Within B3LYP, full-Heusler Fe$_{2}$MnSi is found to have a volume of 13.1 Å^3/atom. As measured, it has a volume of 10.92 Å³/atom (diffraction).